First-principles data

Si8C7Ge (Pm), +1% isotropic strain within the (100) plane | DFT-PBE | volume: 11.7 Å³/atom
Al6N5P (P3m1) | PET-OMat-S (machine-learned potential) | volume: 11.9 Å³/atom
MgZn7S6Se2 (P3m1) | PET-MAD-S 1.6 (machine-learned potential) | volume: 20.7 Å³/atom
θ-Al2O3 | PET-MAD-S 1.6 (machine-learned potential) | volume: 9.4 Å³/atom; vs measured: volume 9.37 Å³/atom (diffraction)
Li2NiW2O8 (P-1) | MACE-MPA-0 (machine-learned potential) | volume: 11.0 Å³/atom; vs measured: volume 10.34 Å³/atom (diffraction)
CaRh2O4 (Fd-3m) | SevenNet-l3i5 (machine-learned potential) | volume: 13.0 Å³/atom; vs measured: CaRh2O4 (Pnma): volume 10.48 Å³/atom (diffraction)
Zr3GeO8 (I-42m), +2.4% isotropic strain within the (001) plane | PET-OMat-S+D3(BJ) (machine-learned potential) | volume: 11.4 Å³/atom; vs measured: unstrained Zr3GeO8 (I-42m): volume 10.91 Å³/atom (diffraction)
MgZn5O6 (P31m), -1% isotropic strain within the (10-10) plane | PET-OMAD-S (machine-learned potential) | volume: 11.7 Å³/atom
RbSbP2 (Fd-3m) | DFT (LDA) | volume: 45.2 Å³/atom
Fe3NiN (Pm-3m), -1.5% uniaxial strain along [110] | DFT-PBEsol | volume: 10.3 Å³/atom
Pb2ZrTiO6 (Amm2), under uniaxial strain of +2% in the [010] direction | DFT-PBE | volume: 14.3 Å³/atom
W3MoO12 (P4mm), at 4 GPa | PET-OMat-S (machine-learned potential) | volume: 14.0 Å³/atom
Hg3Sb2 (Pn-3m) | PET-OMat-S (machine-learned potential) | volume: 32.6 Å³/atom
Ga5AlSb6 (P3m1), at 1.5 GPa | DFT-PBE | volume: 29.1 Å³/atom
TiMo3 (R-3m) | EAM (force field) | volume: 16.0 Å³/atom
Bi6Te5Se (P3m1), -1% isotropic strain within the (0001) plane | PBE+D3(BJ) | volume: 32.6 Å³/atom
ScSbSe2Te (R3m) | r2SCAN+D3(BJ) | volume: 26.9 Å³/atom
Mg4VN4 (P-43m), +2.4% isotropic strain within the (001) plane | DFT-PBEsol | volume: 12.5 Å³/atom
CoFe (P-6m2) | PET-OMAD-S (machine-learned potential) | volume: 9.8 Å³/atom; vs measured: CoFe (Pm-3m): volume 11.66 Å³/atom (diffraction)
Fe3Co2Pt (P-3m1) | DFT (LDA) | volume: 11.4 Å³/atom
Ba2SiNbS6 (P-3m1) | MACE-MPA-0 (machine-learned potential) | volume: 23.4 Å³/atom
TiGeC2 (P63mc), +0.8% isotropic strain within the (0001) plane | PET-OMat-S+D3(BJ) (machine-learned potential) | volume: 12.7 Å³/atom
TiPt2NiSi4 (Pm), under uniaxial strain of +1% in the [010] direction | DFT-PBE | volume: 14.8 Å³/atom
Cd2SeTe (R-3m) | DFT-PBEsol | volume: 24.7 Å³/atom